Within GFN1-xTB (tight binding), ordered Ge0.125Si0.875C (P3m1) is found to have a volume of 11 Å³ per atom. GaAlN2 (P3m1) was studied in GGA-PBE, where its volume equals 11 Å³ per atom. Within GGA-PBEsol, Hf2N8Si3Zr (P1) (-1% isotropic strain within the (010) plane) is found to have a hole mass (harmonic mean over directions) of 1.458 m_e, an energy relative to the unstrained cell of 2.315 meV/atom and a mean in-plane stress, positive in tension of -3.106 GPa. Within GGA-PBE, rock-salt HfN (Fm-3m) (remark: without LO-TO splitting) is found to have a highest zone-center phonon of 490 cm⁻¹. Within GGA-PBE, Al3BN4 (P-43m) is found to have a static dielectric constant of 10. Within GGA-PBEsol, Li2BiNbO6 (lithium bismuth niobium oxide) (R-3) is found to have a density of 6.095 g/cm³, a mean distance to the nearest neighbour of 1.972 Å, a lattice constant a of 5.211 Å, a lattice constant c of 14.31 Å and a mean distance from the Bi site to its 6 nearest neighbours of 2.109 Å. CO6Si2 (C2) (-1% isotropic strain within the (001) plane) was studied in PBE0@PBE, where its computed smallest direct gap equals 9.494 eV. Sr2ZrRuO6 (C2/m) (-0.8% uniaxial strain along [001]) was studied in GGA-PBE, where its volume equals 13 Å³ per atom. TlGaTe2 (I4/mcm) was studied in DFT-LDA, where its volume equals 28 Å³ per atom. Experimentally, TlGaTe2 (I4/mcm) has a volume of 30.48 Å³/atom (diffraction). Within MACE-MPA-0 (machine-learned potential), La2PbSnS6 (I4/m) is found to have a formation energy of -1.0 eV per atom. Within GGA-PBE, Rb6GaAlO6 (rubidium gallium aluminum oxide) (Cm) (-1.2% isotropic strain within the (001) plane) is found to have a lattice constant a of 7.307 Å, a lattice constant b of 11.54 Å, a lattice constant c of 7.020 Å, a density of 4.073 g/cm³, a mean distance to the nearest neighbour of 2.245 Å and a shortest distance from O to its first shell of neighbours of 1.781 Å. Within PBE+D3(BJ), As2Te3 (C2/m) (ε_[100] = +1.6%, uniaxial) is found to have a lattice constant a of 14.30 Å, a lattice constant b of 4.028 Å, a lattice constant c of 9.688 Å, a density of 6.373 g/cm³, a mean distance to the nearest neighbour of 2.746 Å and a shortest distance from Te to its first shell of neighbours of 2.680 Å. In experiments on As2Te3 (C2/m), a = 14.337, b = 4.015, c = 9.887 Å (powder diffraction, on the paper's own axes). In experiments on unstrained As2Te3 (monoclinic, C2/m), the density is 6.25 g/cm³. ZrGe (zirconium germanide) (Fm-3m) was studied in PET-OMat-S (machine-learned potential), where its volume equals 21 Å³ per atom. In2GaP3 (indium gallium phosphide) (P3m1) was studied in PET-OMAD-S (machine-learned potential), where its elastic constant C44 equals 29.55 GPa, its Poisson's ratio (Hill average) equals 0.289, its Vickers hardness (empirical estimate) equals 5.072 GPa, its longitudinal speed of sound in a polycrystal equals 4.964 km/s, its transverse speed of sound in a polycrystal equals 2.705 km/s and its elastic Debye temperature equals 312.9 K. ordered Mo0.5W0.5S2 (P-6m2) (+2% isotropic strain within the (0001) plane) was studied in PBE+D3(BJ) (remark: without LO-TO splitting), where its highest zone-center phonon equals 458 cm⁻¹. CoNiSi2 (cobalt nickel silicide) (P21) (ε_[100] = -3.6%, uniaxial) was studied in PET-OMAD-S (machine-learned potential), where its energy relative to the unstrained cell equals 11.44 meV/atom and its uniaxial stress, positive in tension equals -9.876 GPa. Within rev-vdW-DF2, hexagonal Ge2Sb2Te5 (P-3m1) is found to have a lattice constant a of 4.276 Å, a lattice constant c of 17.13 Å, a density of 6.284 g/cm³, a mean distance to the nearest neighbour of 3.002 Å, a shortest distance from Te to its first shell of neighbours of 2.987 Å and a longest distance from Te to its first shell of neighbours of 3.193 Å. When it is measured, a = 4.226, c = 17.281 Å (trigonal, single crystal) and the density is 6.35 g/cm³ (trigonal, single crystal, X-ray density). HfTi2Nb2N5 (hafnium titanium niobium nitride) (R3m) (ε_[11-20] = -2%, uniaxial) was studied in SevenNet-0 (machine-learned potential), where its volume equals 11 Å³ per atom. Within GGA-PBEsol, MgSnO3 (magnesium tin oxide) (Pca21) (cell parameters taken from CdSnO3) is found to have an electron effective mass of 0.19 electron masses. Within TPSS, ordered MgSe0.2Te0.8 (R3m) is found to have a computed band gap of 2.3 eV. Al2As2GaP (P3m1) (P = 4.5 GPa) was studied in GLLB-SC, where its computed smallest direct gap equals 2.643 eV. TaCo3 intermetallic (Pm-3m) (cell parameters taken from FeCo3) was studied in GGA-PBE, where its density of states within about 0.2 eV of the Fermi level equals 0.789 states/eV per atom, its mean Fermi velocity equals 3.001 10⁵ m/s and its largest spin moment on one atom equals 0.000 μB. Within WC, CaMg2As2 (calcium magnesium arsenide) (P-3m1) is found to have an elastic constant C33 of 87.93 GPa, an elastic constant C44 of 42.72 GPa, a Poisson's ratio (Hill average) of 0.214, a longitudinal speed of sound in a polycrystal of 5.522 km/s, a transverse speed of sound in a polycrystal of 3.330 km/s and an elastic Debye temperature of 384.3 K. ScInAl2As4 (P3m1) was studied in DFT-LDA, where its computed smallest direct gap equals 0.951 eV. ordered Hf0.25Ti0.75O2 (Cmmm) (ε_[010] = -1.5%, uniaxial) was studied in GGA-PBE, where its computed band gap equals 1.9 eV. AgZn intermetallic (P4/mmm) (Cmmm symmetry prior to relaxation) was studied in MACE-MPA-0 (machine-learned potential) (remark: doubtful), where its shear modulus (Hill average) equals 19.88 GPa, its Young's modulus (Hill average) equals 55.44 GPa, its elastic constant C11 equals 92.99 GPa, its elastic constant C12 equals 84.50 GPa, its elastic constant C44 equals 47.83 GPa and its Poisson's ratio (Hill average) equals 0.394. Within WC, CHfNNb (P-6m2) is found to have a density of states within about 0.2 eV of the Fermi level of 0.382 states/eV per atom and a mean Fermi velocity of 6.077 10⁵ m/s. ordered W0.5Mo0.5N (P-3m1) was studied in PET-OMat-S (machine-learned potential), where its shear modulus (Hill average) equals 221.6 GPa, its Young's modulus (Hill average) equals 548.9 GPa, its elastic constant C11 equals 567.6 GPa, its elastic constant C12 equals 224.9 GPa, its elastic constant C13 equals 211.8 GPa and its elastic constant C33 equals 733.1 GPa. hexagonal diamond Si (P63/mmc) was studied in GFN1-xTB (tight binding), where its lowest optical phonon at the zone centre (negative if imaginary) equals 90.48 cm⁻¹. Within PET-OMat-S (machine-learned potential), C2MoSi (P3m1) (ε_[0001] = +1.5%, uniaxial) (remark: without LO-TO splitting) is found to have a highest zone-center phonon of 792 cm⁻¹. Within GGA-PBE, WGe2 (I4/mmm) (-0.5% biaxial strain in the (100) plane) (remark: without LO-TO splitting) is found to have a highest zone-center phonon of 263 cm⁻¹. ordered Hf0.5Zr0.5N (P-6m2) (ε_[1-100] = +1.6%, uniaxial) was studied in GGA-PBEsol, where its density of states within about 0.2 eV of the Fermi level equals 0.254 states/eV per atom, its energy relative to the unstrained cell equals 4.102 meV/atom and its uniaxial stress, positive in tension equals 7.244 GPa.